MnPtZn2 in Pmmn by r2SCAN meta-GGA -> formation energy -0.49 eV/atom
Ga4Te5S in Pmm2 by HSE06 hybrid DFT -> theoretical band gap 1.04 eV
Mn9Co4Ga11 in C2/m by r2SCAN meta-GGA -> mean atomic volume 13.8 Å^3/atom
Ni5IrGa2 in Pbam, (021) surface by r2SCAN meta-GGA -> work function 4.64 eV
Zr5Ga3 in P6_3/mcm by r2SCAN meta-GGA -> degree of elongation of the equilibrium particle shape 1, ECS flatness 1.14, fraction of the Wulff shape covered by the predominant {hkl} family 36 %, area-averaged γ of the equilibrium crystal shape (ECS) 1.81 J/m², formation energy E_f of 5 nm NPs -0.299 eV/atom, sphericity Ψ of the equilibrium particle shape 0.98
SrMg2N2 in P-3m1 by HSE06 hybrid DFT -> net spin moment 0.00 μB/atom
AgIn5Se8 in P-42m, (001) surface by r2SCAN+rVV10 -> VBM depth below vacuum 5.69 eV
Cu2Al2Se3S in C2, arsenic atom occupying a selenium lattice site (As(Se)) by r2SCAN, against HSE06's band edges -> distance of the deepest charge transition level from the closer band edge 1.06 eV, acceptor energy level EA measured from the top of the valence band 1.06 eV, classical carrier capture barrier ΔEb 2.99 eV, acceptor PL peak energy 1.26 eV
CuRh2Te4 in Fd-3m, (311) surface by r2SCAN meta-GGA -> specific surface energy 0.68 J/m²
(331) Sc2RuAu surface in Fm-3m by r2SCAN+rVV10 -> work function 3.80 eV
SrP2O6 in P2_1/c by HSE06 hybrid DFT -> mean atomic volume 14.1 Å^3/atom [measured: volume = 13.76 Å³/atom (diffraction)]
Ag6SiO4(SO4) in I4_1/amd, aluminum atom occupying a silicon lattice site (Al(Si)) by r2SCAN, against HSE06's band edges -> distance of the deepest charge transition level from the closer band edge 0.16 eV, acceptor energy level EA measured from the top of the valence band 0.16 eV, classical carrier capture barrier ΔEb 0.45 eV, acceptor PL peak energy 0.57 eV
SrCaYBiO6 in P-1 by HSEsol -> net spin moment 0.00 μB/atom
UPt2Si in Cmcm, interstitial H by r2SCAN meta-GGA -> E_bind (single H interstitial) -0.05 eV, relaxation volume of one H interstitial 6.0 Å^3, change in the cell's net magnetic moment due to a single hydrogen interstitial 0.00 Bohr magnetons
TiAl3-type Pd3In in I4/mmm by r2SCAN meta-GGA -> density 11.27 g cm⁻³, E_hull (compound itself excluded from the hull) 6 meV atom⁻¹, crystal binding energy relative to isolated atoms 4.17 eV/atom, D(EF) 0.34 per eV per atom
(001) TaW3B4 surface in Pmm2 by the study of adsorption in HSE06 (starting from r2SCAN's structures) -> H adsorption energy (HSE06) -0.581 eV
BaRh2In5 in Immm by r2SCAN meta-GGA -> formation energy of the most stable exchange antisite pair 1.63 eV
MgZnGa in C2/m, (11-2) surface by r2SCAN meta-GGA -> specific surface energy 0.83 J/m²
(110) Sc2S surface in P4/nmm by GGA-PBEsol -> specific surface energy 0.89 J/m²
(011) TiV2WSb4O20 surface in P2 by r2SCAN+rVV10 (remark: perhaps lowered by a distortion) -> specific surface energy 0.76 J/m²
Ag2CdSiSeS3 in Cm by HSE06 hybrid DFT -> theoretical min. direct gap 2.01 eV, theoretical E_gap with SO coupling 1.86 eV
Ag3Sn2 in Pnma by r2SCAN+rVV10 -> net spin moment 0.00 μB/atom
LiLaAl in Imma by r2SCAN meta-GGA -> Fermi velocity (RMS average) 4.54 10⁵ m/s, plasma frequency ωp along a 2.90 eV, plasma frequency ωp along b 4.60 eV, ωp,c 3.35 eV
CsDyBeTe3 in Cmcm by HSE06 hybrid DFT (remark: 4f moments left out) -> net spin moment 0.00 μB/atom
HfCuSiAs in P4/nmm by r2SCAN meta-GGA -> net spin moment 0.00 μB/atom
Ba6HfO8 in Fm-3m by r2SCAN meta-GGA -> net spin moment 0.00 μB/atom
V2O3(SO4)2 in C2/c by r2SCAN meta-GGA -> formation energy -1.85 eV/atom
Ba4Fe4O11 in Cmmm by r2SCAN meta-GGA -> net spin moment 0.00 μB/atom
(110) Hg8Cd3VTe12 surface in P1 by r2SCAN+rVV10 -> specific surface energy 0.34 J/m²
BeSO4 in I-4 by DD-r2SCANH -> DD-r2SCANH minimum direct gap minus fundamental gap 0.33 eV
Sr2AuN in Cmcm by r2SCAN meta-GGA -> bulk modulus B0 52 GPa
O3-NaCrO2 in R-3m, (10-14) surface by r2SCAN+U -> specific surface energy 1.07 J/m²